DFT results

B5N2PAs2 (No. 160)
functional: HSEsol
remark: doubtful
theoretical lowest direct bandgap: 0.732 eV

NaBiSe2 (No. 160)
functional: WC
theoretical lowest direct bandgap: 1.174 eV

GaAl3Sb3As (No. 25)
functional: r2SCANh
theoretical lowest direct bandgap: 1.381 eV

γ-germanium nitride (No. 227), under uniaxial strain of +3% in the [111] direction, other dimensions fixed
functional: HSE
theoretical lowest direct bandgap: 3.061 eV

Sc2CaSnO6 (R3)
functional: DFT-LDA
theoretical lowest direct bandgap: 3.695 eV

LaAgCdAs2 (P3m1)
functional: DD-r2SCANH
theoretical lowest direct bandgap: 1.133 eV

Li2AgF3 (No. 71)
functional: r²SCAN
theoretical lowest direct bandgap: 3.050 eV

ScAl5N6 (P3m1), +1.5% biaxial strain in the (0001) plane
functional: HSE
theoretical lowest direct bandgap: 4.307 eV

Li2ScO6I (No. 148), P = 8 GPa
functional: M05
theoretical lowest direct bandgap: 6.272 eV

ordered Mg0.5Zn0.5O (No. 166), [0001], [11-20] shear strain component = +5.4%
functional: RS-DDH
theoretical lowest direct bandgap: 5.467 eV
experimental value: Mg0.5Zn0.5O (alloy, P63mc): band gap = 4.5 eV (film)

AgAlSiSe4 (No. 82), uniaxial strain ε = +1% along [001]
functional: HISS
theoretical lowest direct bandgap: 3.709 eV

NaCuS (No. 216)
functional: mBEEF
theoretical lowest direct bandgap: 0.774 eV

Cs2SeCl4Br2 (I4/mmm)
functional: MS2
theoretical lowest direct bandgap: 2.710 eV

InBAl2Sb4 (I-4)
functional: HSE
theoretical lowest direct bandgap: 1.113 eV
hole effective mass (harmonic mean over directions): 0.161 m_0

Li2Be2PAs (No. 187)
functional: SOGGA11-X
theoretical lowest direct bandgap: 3.955 eV

Ti2Si3C5 (No. 156)
functional: HSE
theoretical lowest direct bandgap: 2.051 eV

Li2Pb2Se3 (No. 12)
functional: GGA-PBEsol
theoretical lowest direct bandgap: 0.925 eV

AlN (F-43m)
functional: DFT-LDA
theoretical lowest direct bandgap: 4.644 eV
experimental value: AlN (F-43m): smallest direct gap = 5.93 eV (film, spectroscopic ellipsometry)

In3GaAsPSb2 (No. 8)
functional: HISS
theoretical lowest direct bandgap: 0.527 eV

ZrTi2Pt3Si3 (No. 156), (0001) biaxial strain, ε = +2%
functional: PBEsol0
theoretical lowest direct bandgap: 2.853 eV

K3SbTe3 (R3m)
functional: HSE
theoretical lowest direct bandgap: 1.581 eV

Cs2NaAsF6 (Fm-3m)
functional: MN15-L
theoretical lowest direct bandgap: 4.757 eV

Li2PbSnCl6 (R3)
functional: HISS
theoretical lowest direct bandgap: 4.919 eV

Au2InAlS2Se2 (No. 5), (010) biaxial strain, ε = -2%
functional: r2SCANh
theoretical lowest direct bandgap: 2.854 eV

Al2BPAs2 (No. 156), P = 12 GPa
functional: DFT-LDA
theoretical lowest direct bandgap: 0.632 eV

BiSb3STe5 (No. 6), under uniaxial strain of +2.4% in the [001] direction, other dimensions fixed
functional: HSE06+D3(BJ)
theoretical lowest direct bandgap: 0.656 eV

Mg2GeO4 (Fd-3m)
functional: GW (G0W0@HSE06)
theoretical lowest direct bandgap: 6.686 eV
experimental value: Mg2GeO4 (spinel, Fd-3m): optical gap = 5.1 eV (film, spectroscopic ellipsometry)

HgAl2SeTe3 (No. 1)
functional: HSE
theoretical lowest direct bandgap: 1.968 eV

GeSi2 (No. 141)
functional: sX-LDA
theoretical lowest direct bandgap: 0.728 eV

AlSnTe3 (P-31m), on the lattice of AlGeTe3
functional: HSE
theoretical lowest direct bandgap: 1.092 eV

ZrSnO4 (No. 65)
functional: HSE
theoretical lowest direct bandgap: 3.885 eV

SrSbBiO6 (P312), +3% uniaxial strain along [11-20], other dimensions held
functional: r2SCAN0
theoretical lowest direct bandgap: 4.123 eV